At the DFT-r2SCAN level, FeSi (Pm$\bar{3}$m, no. 221) (remark: doubtful) shows a density of states within about 0.2 eV of the Fermi level of 0.283 states/eV per atom.

At the DFT (LDA) level, W$_2$Ti$_2$GeSi (P4mm, no. 99) shows a density of states within about 0.2 eV of the Fermi level of 0.664 states/eV per atom.

According to DFT-HSE06, MoNbTa$_4$C$_3$ (P3m1, no. 156) (remark: doubtful: the k-mesh, or the interpolation on it, may be too coarse) has a density of states within about 0.2 eV of the Fermi level of 0.260 states/eV per atom.

According to rVV10, 1T-VS$_2$ (P$\bar{3}$m1, no. 164) has a density of states within about 0.2 eV of the Fermi level of 0.571 states/eV per atom, a mean Fermi velocity of 3.079 10⁵ m/s, a spin polarisation near the Fermi level of 3.54 % and a largest spin moment on one atom of 0.567 μB.

At the HISS level, Cu$_2$Ni$_3$La (P6/mmm, no. 191) (+1.2% (0001) biaxial strain) shows a density of states within about 0.2 eV of the Fermi level of 0.284 states/eV per atom, an energy relative to the unstrained cell of 3.083 meV/atom and a mean in-plane stress, positive in tension of 2.785 GPa.

At the vdW-DF2 level, TiWSiC$_3$ (P3m1, no. 156) shows a density of states within about 0.2 eV of the Fermi level of 0.424 states/eV per atom.

At the DFT-r2SCAN level, BiSr$_3$O (Pm$\bar{3}$m, no. 221) shows a density of states within about 0.2 eV of the Fermi level of 0.530 states/eV per atom.

At the TPSS level, Mg$_3$Ni$_2$Rh (P4/mmm, no. 123) shows a density of states within about 0.2 eV of the Fermi level of 0.389 states/eV per atom.

According to MS2, Ir$_2$Nb (I4/mmm, no. 139) has a density of states within about 0.2 eV of the Fermi level of 1.384 states/eV per atom and a mean Fermi velocity of 2.872 10⁵ m/s.

At the DFT-HSE06 level, Ni$_2$PdGe$_4$ (R$\bar{3}$m, no. 166) shows a density of states within about 0.2 eV of the Fermi level of 0.254 states/eV per atom.

According to DFT (LDA), MgZrSi (P$\bar{6}$m2, no. 187) has a density of states within about 0.2 eV of the Fermi level of 0.376 states/eV per atom and a mean Fermi velocity of 5.526 10⁵ m/s.

At the DFT-HSE06 level, Ta2MoB4 (Immm) shows a density of states within about 0.2 eV of the Fermi level of 0.282 states/eV per atom.

Measurements on unstrained MnCo2Sn (L2_1, Fm-3m) find an ordered moment of 4 μB (for Mn). According to DFT (LDA), MnCo2Sn (Fm-3m) (-3% uniaxial strain along [110]) has a density of states within about 0.2 eV of the Fermi level of 0.367 states/eV per atom, a mean Fermi velocity of 4.826 10⁵ m/s, a spin polarisation near the Fermi level of 66.81 % and a largest spin moment on one atom of 3.060 μB.

According to optB86b-vdW, ScHf4Ti (Amm2) (+1.2% biaxial strain in the (100) plane) has a density of states within about 0.2 eV of the Fermi level of 0.770 states/eV per atom.

According to DFT-PBEsol, Cu$_3$W (Pm$\bar{3}$m, no. 221) has a density of states within about 0.2 eV of the Fermi level of 1.655 states/eV per atom, a mean Fermi velocity of 1.935 10⁵ m/s, a spin polarisation near the Fermi level of -19.73 %, a largest spin moment on one atom of 0.436 μB and a Drude plasma energy (mean over directions) of 4.345 eV.

At the DFT (LDA) level, GaZn$_2$AgBa (Imm2, no. 44) shows a density of states within about 0.2 eV of the Fermi level of 0.498 states/eV per atom.

According to MS1, TaSb2 (I4/mmm) (on the lattice of HfSb2) has a density of states within about 0.2 eV of the Fermi level of 0.522 states/eV per atom.

At the WC level, NiAs-type IrSb shows a density of states within about 0.2 eV of the Fermi level of 0.489 states/eV per atom and a mean Fermi velocity of 7.254 10⁵ m/s.

At the MS0 level, Mo$_3$Ti (Fm$\bar{3}$m, no. 225) shows a density of states within about 0.2 eV of the Fermi level of 0.773 states/eV per atom and a mean Fermi velocity of 5.768 10⁵ m/s.

According to DFT-PBEsol, AuNi$_2$Pt$_3$ (P4/mmm, no. 123) (pressurized to 10 GPa) has a density of states within about 0.2 eV of the Fermi level of 1.253 states/eV per atom, a spin polarisation near the Fermi level of -31.23 % and a largest spin moment on one atom of 0.657 μB.

In the lab, Fe2La2O3S2 (I4/mmm) shows an ordered moment of 3.3 μB (anti-Sr2MnO2Mn2Sb2 type, tetragonal, for Fe, 1.8 K, neutron powder diffraction). According to mBEEF, Fe$_2$La$_2$O$_3$S$_2$ (I4/mmm, no. 139) has a density of states within about 0.2 eV of the Fermi level of 0.239 states/eV per atom, a spin polarisation near the Fermi level of -99.89 % and a largest spin moment on one atom of 3.564 μB.

At the optB88-vdW level, RuPdGaAl (F-43m) shows a density of states within about 0.2 eV of the Fermi level of 0.408 states/eV per atom and a mean Fermi velocity of 4.695 10⁵ m/s.

At the LAK level, SiSn (R$\bar{3}$m, no. 166) (uniaxial [0001] strain of +1%) shows a density of states within about 0.2 eV of the Fermi level of 0.166 states/eV per atom and a mean Fermi velocity of 4.470 10⁵ m/s.

At the TPSS level, Co2Pt2IrAl (P4mm) (on the lattice of Co2Pt2NiAl) shows a density of states within about 0.2 eV of the Fermi level of 0.947 states/eV per atom, a spin polarisation near the Fermi level of -39.01 % and a largest spin moment on one atom of 1.850 μB.

According to HSE03, SnHf$_2$C (R3m, no. 160) has a density of states within about 0.2 eV of the Fermi level of 0.290 states/eV per atom and a mean Fermi velocity of 7.619 10⁵ m/s.

At the AM05 level, PdCoO$_2$ (R$\bar{3}$m, no. 166) (at the lattice parameters of RhPdO$_2$) shows a density of states within about 0.2 eV of the Fermi level of 0.366 states/eV per atom and a mean Fermi velocity of 2.738 10⁵ m/s.

According to rev-vdW-DF2, NbTaHf$_2$C$_4$ (I4/mmm, no. 139) has a density of states within about 0.2 eV of the Fermi level of 0.291 states/eV per atom.

At the DFT-HSE06 level, Ru$_2$BaSiP (I4mm, no. 107) shows a density of states within about 0.2 eV of the Fermi level of 0.340 states/eV per atom.

According to DFT-r2SCAN, Zn$_2$NbZr$_3$ (P4/mmm, no. 123) has a density of states within about 0.2 eV of the Fermi level of 0.876 states/eV per atom, a Drude plasma energy (mean over directions) of 4.378 eV, a Drude plasma energy (in the basal plane) of 4.988 eV, a Drude plasma energy (along c) of 2.783 eV, a resistivity times mean free path, ρλ (mean over directions) of 10.66 10⁻¹⁶ Ω m² and a resistivity times mean free path, ρλ (in the basal plane) of 8.318 10⁻¹⁶ Ω m².

At the PBEsol+U level, Nb$_2$CuS$_5$O (P1, no. 1) (uniaxial [010] strain of +3%) shows a density of states within about 0.2 eV of the Fermi level of 0.313 states/eV per atom.

At the DFT-PBEsol level, Ni$_2$Zr$_2$Ca (I4/mmm, no. 139) (at the lattice parameters of CaZr$_2$Ir$_2$) shows a density of states within about 0.2 eV of the Fermi level of 0.819 states/eV per atom.

According to AM05, Ba2Au2Sn (Immm) (+3% biaxial strain in the (100) plane) has a density of states within about 0.2 eV of the Fermi level of 0.392 states/eV per atom.